DFT results

* cubic NiLiF₃ (space group Pm3̄m, No. 221): MACE-MPA-0 (machine-learned potential) shear modulus (VRH average) 41.16 GPa, VRH Young's modulus 107.8 GPa, single-crystal elastic constant C11 170.5 GPa, single-crystal elastic constant C12 56.43 GPa, single-crystal elastic constant C44 33.01 GPa, isotropic Poisson ratio (VRH) 0.310
* orthorhombic In₅ScN₆ (space group Pmm2, No. 25): PBE shear modulus (VRH average) 49.32 GPa, VRH Young's modulus 130.7 GPa, isotropic Poisson ratio (VRH) 0.325, longitudinal wave velocity of the polycrystalline aggregate 5.561 km s⁻¹, transverse elastic wave velocity in the polycrystal 2.831 km s⁻¹
* tetragonal PbHgSSe (space group P4/mmm, No. 123): PET-OMat-S (machine-learned potential) shear modulus (VRH average) 19.97 GPa, VRH Young's modulus 52.68 GPa, single-crystal elastic constant C11 69.53 GPa, single-crystal elastic constant C12 41.62 GPa, single-crystal elastic constant C13 28.11 GPa, single-crystal elastic constant C33 104.0 GPa
* Cd3PbSe4 (space group Pm-3m): PET-OMat-S (machine-learned potential) shear modulus (VRH average) 26.63 GPa, VRH Young's modulus 68.50 GPa, single-crystal elastic constant C11 102.0 GPa, single-crystal elastic constant C12 29.17 GPa, single-crystal elastic constant C44 21.55 GPa
* rhombohedral Ta₃MoVC₅ (space group R3m, No. 160): PET-OMAD-S (machine-learned potential) shear modulus (VRH average) 157.3 GPa, VRH Young's modulus 403.0 GPa, single-crystal elastic constant C11 508.8 GPa, single-crystal elastic constant C12 186.0 GPa, single-crystal elastic constant C13 228.8 GPa, single-crystal elastic constant C33 452.2 GPa
* Y2Sc2GaN5 (space group I4/mmm): PET-OMAD-S (machine-learned potential) shear modulus (VRH average) 122.5 GPa, VRH Young's modulus 297.8 GPa, single-crystal elastic constant C11 335.8 GPa, single-crystal elastic constant C12 63.56 GPa, single-crystal elastic constant C13 101.3 GPa, single-crystal elastic constant C33 375.9 GPa
* hexagonal Na₃Cl₂Br (space group P6̄m2, No. 187): SevenNet-0 (machine-learned potential) shear modulus (VRH average) 9.48 GPa, VRH Young's modulus 24.76 GPa, single-crystal elastic constant C11 35.99 GPa, single-crystal elastic constant C12 14.67 GPa, single-crystal elastic constant C13 10.23 GPa, single-crystal elastic constant C33 49.90 GPa
* CdTiO3 (space group R3c): SevenNet-0+D3(BJ) (machine-learned potential) shear modulus (VRH average) 51.61 GPa, VRH Young's modulus 137.0 GPa, single-crystal elastic constant C11 263.2 GPa, single-crystal elastic constant C12 133.6 GPa, single-crystal elastic constant C13 79.90 GPa, single-crystal elastic constant C33 150.5 GPa; vs lab value: CdTiO3 (perovskite, Pnma): shear modulus = 98 GPa (isotropic aggregate value)
* tetragonal Fe₂Co₃Au₃ (space group P4̄m2, No. 115): EAM (force field) shear modulus (VRH average) 44.78 GPa, VRH Young's modulus 123.1 GPa, single-crystal elastic constant C11 193.1 GPa, single-crystal elastic constant C12 151.2 GPa, single-crystal elastic constant C13 147.7 GPa, single-crystal elastic constant C33 199.0 GPa
* YIn2N3 (space group P-3m1): PET-MAD-S 1.6+D3(BJ) (machine-learned potential) shear modulus (VRH average) 100.4 GPa, VRH Young's modulus 252.4 GPa, single-crystal elastic constant C11 332.0 GPa, single-crystal elastic constant C12 107.0 GPa, single-crystal elastic constant C13 87.26 GPa, single-crystal elastic constant C33 329.7 GPa
* Mg2ZnSe2Te (space group Immm): PET-OMat-S (machine-learned potential) shear modulus (VRH average) 32.62 GPa, VRH Young's modulus 81.78 GPa
* trigonal Ca₂NF (space group P3̄m1, No. 164): LDA shear modulus (VRH average) 32.86 GPa, VRH Young's modulus 86.29 GPa, single-crystal elastic constant C11 164.1 GPa, single-crystal elastic constant C12 57.25 GPa, single-crystal elastic constant C13 16.49 GPa
* cubic BaCaZr₂O₆ (space group Fm3̄m, No. 225): SevenNet-0 (machine-learned potential) shear modulus (VRH average) 86.68 GPa, VRH Young's modulus 219.3 GPa, single-crystal elastic constant C11 303.4 GPa, single-crystal elastic constant C12 81.76 GPa, single-crystal elastic constant C44 73.48 GPa, isotropic Poisson ratio (VRH) 0.265
* lonsdaleite Ge: GFN1-xTB (tight binding) shear modulus (VRH average) 32.15 GPa, VRH Young's modulus 83.64 GPa, single-crystal elastic constant C11 117.1 GPa, single-crystal elastic constant C12 53.51 GPa, single-crystal elastic constant C13 39.83 GPa, single-crystal elastic constant C33 129.3 GPa; vs lab value: Ge (Fd-3m): shear modulus = 54.6 GPa, Young's modulus = 138 GPa
* orthorhombic Fe₄PtNi₃ (space group Cmmm, No. 65): MACE-MPA-0 (machine-learned potential) shear modulus (VRH average) 76.77 GPa, VRH Young's modulus 201.9 GPa
* TiPN3 (space group Amm2): PBEsol shear modulus (VRH average) 58.66 GPa, VRH Young's modulus 159.1 GPa, isotropic Poisson ratio (VRH) 0.356, longitudinal wave velocity of the polycrystalline aggregate 9.124 km s⁻¹, transverse elastic wave velocity in the polycrystal 4.314 km s⁻¹
* monoclinic V₂TaNbC₄ (space group C2/m, No. 12): PET-OMat-S (machine-learned potential) shear modulus (VRH average) 177.1 GPa, VRH Young's modulus 439.1 GPa, isotropic Poisson ratio (VRH) 0.240, longitudinal wave velocity of the polycrystalline aggregate 7.753 km s⁻¹, transverse elastic wave velocity in the polycrystal 4.536 km s⁻¹, elastic Debye temperature θ_D 690.0 K
* wurtzite SiGe: GFN1-xTB (tight binding) shear modulus (VRH average) 38.04 GPa, VRH Young's modulus 97.73 GPa, energy per atom referenced to the P3m1 structure 9.00 meV atom⁻¹
* orthorhombic CdGeAs₂ (space group Aem2, No. 39): PET-OMAD-S (machine-learned potential) shear modulus (VRH average) 23.54 GPa, VRH Young's modulus 62.03 GPa, Γ-point frequency of the computational cell's topmost phonon branch 268.9 cm^-1, energy relative to the ordered I4̄2d structure 27.30 meV atom⁻¹, isotropic Poisson ratio (VRH) 0.318, longitudinal wave velocity of the polycrystalline aggregate 3.993 km s⁻¹; vs lab value: CdGeAs2 (I-42d): shear modulus = 28 GPa, Young's modulus = 74 GPa, Poisson's ratio = 0.315, longitudinal speed of sound = 3.78 km/s
* trigonal Sc₅GaN₆ (space group P3m1, No. 156), same cell size and shape as In₅GaN₆: MACE-MPA-0+D3(BJ) (machine-learned potential) shear modulus (VRH average) 46.37 GPa, VRH Young's modulus 118.2 GPa, single-crystal elastic constant C11 164.2 GPa, single-crystal elastic constant C12 64.19 GPa, single-crystal elastic constant C13 54.71 GPa, single-crystal elastic constant C33 120.3 GPa
* tetragonal Nb₂AlCN₂ (space group I4mm, No. 107): SevenNet-l3i5 (machine-learned potential) shear modulus (VRH average) 113.1 GPa, VRH Young's modulus 298.0 GPa, single-crystal elastic constant C11 375.6 GPa, single-crystal elastic constant C12 199.4 GPa, single-crystal elastic constant C13 199.5 GPa, single-crystal elastic constant C33 535.6 GPa
* orthorhombic In₃As₂Sb (space group Imm2, No. 44): PET-OMat-S (machine-learned potential) shear modulus (VRH average) 22.11 GPa, VRH Young's modulus 56.59 GPa, isotropic Poisson ratio (VRH) 0.280, theoretical Vickers hardness (H_v, empirical model) 3.339 GPa, longitudinal wave velocity of the polycrystalline aggregate 3.675 km s⁻¹, transverse elastic wave velocity in the polycrystal 2.032 km s⁻¹
* HoOs2Ge2 (space group I4/mmm): MACE-MPA-0 (machine-learned potential) shear modulus (VRH average) 57.30 GPa, VRH Young's modulus 152.6 GPa, single-crystal elastic constant C11 217.6 GPa, single-crystal elastic constant C12 90.80 GPa, single-crystal elastic constant C13 131.0 GPa, single-crystal elastic constant C33 226.1 GPa
* hexagonal ThIrIn (space group P6̄2m, No. 189): MACE-MPA-0 (machine-learned potential) shear modulus (VRH average) 39.10 GPa, VRH Young's modulus 106.1 GPa, single-crystal elastic constant C11 165.4 GPa, single-crystal elastic constant C12 93.63 GPa, single-crystal elastic constant C13 107.5 GPa, single-crystal elastic constant C33 163.2 GPa